Calculated properties

1. PdInSb [P4/nmm]: r2SCAN ρ(300 K) 21.6 μΩ·cm
2. cubic ordered Cd0.75Zn0.25O [P-43m, #215], (110) in-plane biaxial strain of +1%, no out-of-plane cell relaxation: r2SCAN frequency of the lowest Γ-point optical mode (negative values denote imaginary frequencies) 78.05 1/cm
3. tetragonal ordered Mg0.2Cd0.8O [I4/m, #87]: SevenNet-l3i5 (machine-learned potential) frequency of the lowest Γ-point optical mode (negative values denote imaginary frequencies) 95.24 1/cm
4. tetragonal Al2GaZr [I4/mmm, #139]: LDA atomic volume 16.8 Å³/atom
5. orthorhombic Al5Ga [Cmmm, #65], in the unit cell of Al5Si: HSE06 D(E) averaged from about 0.2 eV below to about 0.2 eV above EF 0.324 states/eV per atom
6. CsCdCuSe2 [Cmme]: r2SCAN electron band mass 0.29 m0
7. RbBe2F5 [C2], +4.5% shear strain between [001] and [010]: PBEsol static dielectric constant ε0 5.2
8. tetragonal BrClO2Sc2 [P4mm, #99]: HSE06 E_f -3.02 eV per atom
9. rhombohedral BiHgP [R3m, #160]: r2SCAN (remark: doubtful: it relaxed to a cell whose proportions differ from the given one's by over 8%) E_f 0.15 eV per atom
10. rhombohedral Cd3S3Se2Zn2 [R3m, #160]: r2SCAN frequency of the lowest Γ-point optical mode (negative values denote imaginary frequencies) 28.81 1/cm, lattice thermal conductivity at 300 K, averaged over x, y and z 8.732 W/(m·K), κph(300 K) perpendicular to the c axis 9.616 W/(m·K), average lattice thermal conductivity of the isotopically pure crystal at 300 K 9.078 W/(m·K)
11. cubic Cd7Sn [Fm-3m, #225], in the unit cell of Ag7Sn: MACE-MPA-0 (machine-learned potential) frequency of the lowest Γ-point optical mode (negative values denote imaginary frequencies) 59.03 1/cm
12. trigonal KLuSe2 [P-3m1, #164]: r2SCAN atomic volume 28.2 Å³/atom
13. tetragonal Ga3Ir2Pd [P4/mmm, #123]: HSE06 elastic constant C33 247.5 GPa, elastic constant C44 63.07 GPa, Poisson's ratio νH in the Hill approximation 0.345, aggregate compressional wave velocity VP 4.684 km/s, polycrystalline shear wave velocity 2.279 km/s, ΘD (elastic) 315.6 K
14. tetragonal Pt2SiSnTi2 [P-4m2, #115]: HSE06 E_f -1.03 eV per atom
15. tetragonal CaFe2Si2 [I4/mmm, #139], [100] axis strained uniaxially by -2%: SCAN+rVV10 magnetization M 0.78 μB per atom
16. hexagonal Al3RuSn2Ti3 [P-62m, #189]: r²SCAN+rVV10 D(E) averaged from about 0.2 eV below to about 0.2 eV above EF 0.657 states/eV per atom
17. monoclinic BiLaRb2Se4 [P2/m, #10]: WC atomic volume 32.6 Å³/atom
18. Sn3Se4Te2 [P-3m1], -0.8% uniaxial strain along [11-20]: r²SCAN+D3(BJ) frequency of the lowest Γ-point optical mode (negative values denote imaginary frequencies) 16.78 1/cm
19. chalcopyrite GeP2Zn: r2SCAN atomic volume 19.9 Å³/atom; vs measured: volume 20.05 Å³/atom (diffraction)
20. BaCaZnSb2 [Cmc21]: PET-OMat-S (machine-learned potential) (remark: without LO-TO splitting) highest-frequency Γ mode without LO–TO splitting 214 1/cm
21. orthorhombic K2PdSe2 [Immm, #71]: DSH calculated Eg 2.16 eV
22. orthorhombic ClO2Rb [Cmcm, #63], under +5.4% shear between [001] and [100]: r2SCAN (remark: without LO-TO splitting) highest-frequency Γ mode without LO–TO splitting 829 1/cm
23. Sr4IrAu [P4/mmm]: r2SCAN (remark: doubtful) ρ(300 K) 31.6 μΩ·cm
24. monoclinic B2BaMgS6Sr [Cm, #8]: r²SCAN+D3(BJ) electron band mass 0.79 m0